* hexagonal MoSiB4 (space group P6/mmm): MACE-MPA-0 (machine-learned potential) volume per atom 9.6 Å³/atom
* monoclinic Al4GeO8 (space group C2/m), -2% axial strain in the [100] direction: MACE-MPA-0 (machine-learned potential) volume per atom 10.1 Å³/atom
* rhombohedral VLa2CaO6 (space group R-3): r2SCAN+D3(BJ) volume per atom 13.1 Å³/atom
* rhombohedral SnCu2Cl6 (space group R3): rVV10 volume per atom 23.6 Å³/atom
* cubic AlCu2Pt (space group F-43m): DFT-r2SCAN volume per atom 13.1 Å³/atom
* β-NaFeO2-type magnesium silicon nitride, under biaxial strain of +1.5% in the (100) plane: DFT-PBEsol volume per atom 10.9 Å³/atom
* orthorhombic Al6CdZn2W3 (space group Fmmm): HSE12 volume per atom 15.1 Å³/atom
* rhombohedral GaMg5 (space group R32): DFT-PBEsol volume per atom 21.1 Å³/atom
* orthorhombic Ni3Ti (space group Fmmm): DFT-PBEsol (remark: doubtful: it relaxed to a cell whose proportions differ from the given one's by over 8%) volume per atom 11.3 Å³/atom; vs experiment: Ni3Ti (P63/mmc): volume 11.67 Å³/atom (diffraction)
* cubic BaY2O4 (barium yttrium oxide) (space group Fd-3m), under biaxial strain of +2.25% in the (110) plane: DFT-PBEsol volume per atom 17.6 Å³/atom
* monoclinic Ag5YBa2S6 (space group C2/m): DFT-PBEsol volume per atom 22.1 Å³/atom
* cubic Li3N (lithium nitride) (space group Pm-3m), -1% axial strain in the [001] direction: DFT-r2SCAN volume per atom 14.3 Å³/atom; vs experiment: unstrained Li3N (P6/mmm): volume 11.36 Å³/atom (diffraction)
* tetragonal Ag5CaSi (space group P4/mmm): SevenNet-l3i5 (machine-learned potential) volume per atom 20.2 Å³/atom
* orthorhombic Mg4Sr (space group Fmmm): PET-MAD-S 1.6 (machine-learned potential) volume per atom 29.8 Å³/atom; vs experiment: Mg4Sr (P63/mmc): volume 30.15 Å³/atom (diffraction)
* orthorhombic Y4AsBiSb2 (space group Cmmm): DFT-r2SCAN volume per atom 28.9 Å³/atom
* Ag2TiSTe2 (space group Cmc21): PET-MAD-S 1.6 (machine-learned potential) (remark: doubtful: the cells may differ in a second way, such as a distortion that only some of them made, so their differences needn't come from the stated change) volume per atom 24.2 Å³/atom